Simulation summary

Formula & Symmetry & Method & Mean plasma energy ħω_p [eV] & experiment \\
\hline
Fe2Co & P-3m1 & r²SCAN, from the Fermi surface & 6.05 & - \\
NiSi$_2$ & Fm$\bar{3}$m & r²SCAN, from the Fermi surface & 5.46 & plasma energy = 4.6 eV \\